The (110) surface of Ca2SrPBi in P4/mmm (12.3 Å film) was studied in DFT-PBE, where its electron affinity χ equals 3.43 eV.
Within SCAN, a 2D sheet of Pb4SO3 is found to have an electron affinity χ of 2.60 eV.
The (110) facet of rocksalt lead(II) telluride in Fm-3m (18.6 Å thin film) was studied in HSE06@PBE, where its electron affinity χ equals 3.82 eV. In experiments on PbTe (cubic, Fm-3m), the electron affinity is 4.6 eV (298 K).
The (010) surface of AlH3 in Pnnm (7.3 Å film) was studied in HSE03 (remark: doubtful: the cells may differ in a second way, such as a distortion that only some of them made, so their differences needn't come from the stated change), where its electron affinity χ equals 4.07 eV.
The (11-20) facet of trigonal AlGaN2 in P3m1 (6.3 Å thin film) was studied in DFT-PBE, where its electron affinity χ equals 3.69 eV.
The (11-20) facet of trigonal In2CS in P3m1 (7.6 Å thin film) was studied in DFT-PBEsol, where its electron affinity χ equals 4.47 eV.
Within DFT (LDA), the (001) facet of karrooite (magnesium dititanate) in Cmcm (4.9 Å thin film) is found to have an electron affinity χ of 3.52 eV.
A thin (10-10)-oriented layer of indium(III) antimonide (InSb) (thickness ≈ 12 Å, P substituted for the outermost Sb) was studied in DFT-PBEsol, where its electron affinity χ equals 4.55 eV.
A 2D sheet of monoclinic MoWS2Se2 in Cm (3L) was studied in PBE+D3(BJ) (remark: doubtful), where its electron affinity χ equals 3.88 eV.
Within AM05, the (010) facet of monoclinic SnBaS2 in P21/c (17.8 Å thin film) is found to have an electron affinity χ of 1.53 eV.
The (11-20) facet of trigonal Zn2CdMgS4 in P3m1 (3.9 Å thin film) was studied in DFT-PBEsol, where its electron affinity χ equals 3.43 eV.
The (100) facet of tetragonal AlLaCaO4 in I4mm (5.6 Å thin film) was studied in DFT-PBEsol, where its electron affinity χ equals 1.86 eV.
Within DFT (LDA), the (001) facet of cubic tin(IV) sulfide (SnS2) in Fd-3m (10.5 Å thin film) is found to have an electron affinity χ of 5.43 eV. When SnS2 (2H polytype, hexagonal layered, P-3m1) is measured, the electron affinity is 4.16 eV (single crystal, (001) face, 300 K, IPES and XPS secondary electron cut-off).
Within DFT-PBEsol, the (100) facet of t-zirconium dioxide (5.3 Å thin film) is found to have an electron affinity χ of 2.11 eV. Measurements on ZrO2 (phase not stated) find an electron affinity of 2.5 eV.
Within r2SCAN+rVV10, the (11-20) surface of Mg2BeCd2Te5 in R3m (9.0 Å film) is found to have an electron affinity χ of 3.47 eV.
Within RPBE+D3, the (11-20) surface of MgCdSSe in P3m1 (12.5 Å film) is found to have an electron affinity χ of 3.84 eV.
The (001) surface of tetragonal scheelite BiVO4 in I41/a (5.8 Å film) was studied in DFT (LDA), where its electron affinity χ equals 5.02 eV.
Within DFT-PBE, the (100) surface of HfTiO4 in C2/m (6.1 Å film) is found to have an electron affinity χ of 3.59 eV.
The (11-20) facet of hexagonal aluminum monoxycarbide (Al2CO) in P-6m2 (10.4 Å thin film) was studied in HSE06@PBE, where its electron affinity χ equals 2.56 eV.
Within DFT-HSE06, the (110) surface of anatase TiO2 in I41/amd (6.7 Å film) is found to have an electron affinity χ of 3.91 eV. Experiment gives TiO2 (anatase, I41/amd) an electron affinity of 4.1 eV (conduction band minimum relative to vacuum).
Within PBE+D3, the (10-11) facet of lonsdaleite (carbon) in P63/mmc (H-passivated thin film, t = 8.7 Å) is found to have an electron affinity χ of 0.84 eV.
A 2D sheet of hexagonal gallium(II) telluride (3L) was studied in r2SCAN+D3(BJ), where its electron affinity χ equals 4.13 eV.
Within DFT-PBE, the (110) facet of tetragonal lutetium niobate (LuNbO4) in I41/amd (10.1 Å thin film) is found to have an electron affinity χ of 3.54 eV.
Within RPBE, a sheet of Ga4TeSeS2 (remark: doubtful) is found to have an electron affinity χ of 3.57 eV.